- Sr<sub>2</sub>Mg<sub>3</sub>Se<sub>5</sub> (R-3m): r2SCAN+rVV10 bulk modulus 58 GPa
- nickel trialuminide(401) surface (C2/m), NM calculation: r2SCAN E<sub>surf</sub> 1.2 J/m²
- (S<sub>12</sub>)(CO<sub>2</sub>) (R-3m), P on the S site (P<sub>S</sub>): the study of a defect (r2SCAN+rVV10, along one configuration coordinate) acceptor-related photoluminescence bandwidth (room temperature) 0.26 eV, total Huang-Rhys (HR) factor of the defect centre 8.4
- Zn<sub>8</sub>Ti<sub>12</sub>N<sub>9</sub> (P-3): r2SCAN volume per atom 12 Å³ per atom
- NiIrAs<sub>2</sub>Se<sub>2</sub> (Pc): r2SCAN energy relative to competing phases 24 meV per atom, E<sub>coh</sub> per atom 4.20 eV atom⁻¹, DOS(E<sub>F</sub>) 0.09 per eV per atom
- KGa<sub>2</sub>Mo<sub>2</sub>O<sub>8</sub>(AsO<sub>4</sub>) (P-1), NM calculation: r2SCAN+rVV10 volume per atom 14 Å³ per atom
- Hf2Zr2Tl2C3 (P-3m1): r2SCAN formation energy from the elements -0.8 eV atom⁻¹
- Sr<sub>7</sub>Ag<sub>2</sub>O<sub>12</sub> (R32): r2SCAN volume per atom 15 Å³ per atom
- Ga3W2S7 (P-6): HSE06+D3 calculated minimum vertical gap between the valence and conduction bands 2.32 eV, calculated fundamental gap including spin–orbit effects 1.90 eV, D<sub>calc</sub> 5.66 g/cm³, energy relative to competing phases 25 meV per atom
- CsSrMnCrN4 (P21/m): r2SCAN D<sub>calc</sub> 4.75 g/cm³, energy relative to competing phases 43 meV per atom, E<sub>coh</sub> per atom 4.23 eV atom⁻¹
- LiRhAl<sub>2</sub>(331) surface (Fm-3m): r2SCAN E<sub>surf</sub> 1.4 J/m²
- Ag<sub>2</sub>Si<sub>2</sub>O<sub>5</sub> (Ccc2): r2SCAN formation energy from the elements -2.0 eV atom⁻¹
- Sc<sub>4</sub>Si<sub>2</sub>N (Pbam): PBEsol formation energy from the elements -1.0 eV atom⁻¹
- PZT 75/25 (I4mm): r2SCAN+rVV10 net magnetic moment μ 0.0 μB per atom
- NaMgZnBeScSe5 (Pm), ion: Mn2+: a hybrid's calculation of manganese's light (HSE06 ΔSCF on r2SCAN+U's structure, scaled to measurement) luminescence energy of divalent manganese 1.84 eV
- CsCuTeS<sub>7</sub> (P2<sub>1</sub>): r2SCAN+rVV10 D<sub>calc</sub> 3.21 g/cm³, energy relative to competing phases 84 meV per atom, E<sub>coh</sub> per atom 3.14 eV atom⁻¹
- Fe<sub>6</sub>GaGe (Fm-3m): r2SCAN highest magnetic moment on any atom 2.65 μB, magnetization 1.79 T, magnitude of the spin polarisation P at the Fermi energy 8 %, energy gain of the FM state over the most stable alternative spin configuration 158 meV per magnetic atom
- Li<sub>2</sub>Ta<sub>5</sub>Ru<sub>3</sub>Ir<sub>3</sub>Al<sub>2</sub>Sn<sub>3</sub>(011) surface (Imm2): r2SCAN (remark: may be polar) E<sub>surf</sub> 2.3 J/m²
- Ti<sub>6</sub>Ga<sub>2</sub>C<sub>3</sub>Bi<sub>2</sub> (P-3m1): r2SCAN+rVV10, with faces that a learned potential relaxed and DFT didn't 5 nm particle formation energy from slabs optimized with a machine learning potential rather than DFT -0.614 eV atom⁻¹
- NaCaPd<sub>8</sub>Al<sub>2</sub> (P4/nmm): r2SCAN volume per atom 16 Å³ per atom
- TiFeCo<sub>2</sub> (P4/mmm): r2SCAN modulus of elasticity in shear 100 GPa, modulus of elasticity in tension 252 GPa
- cubic barium difluoride(331) surface: r2SCAN+rVV10 E<sub>surf</sub> 0.6 J/m² [observed: BaF2 (fluorite, Fm-3m): surface energy = 0.28 J/m² (controlled cleavage)]
- Ag<sub>3</sub>As<sub>2</sub>O<sub>7</sub> (P2<sub>1</sub>/c): r2SCAN formation energy from the elements -0.8 eV atom⁻¹
- Zr<sub>5</sub>Al<sub>6</sub>C<sub>9</sub> (R-3m): r2SCAN net magnetic moment μ 0.0 μB per atom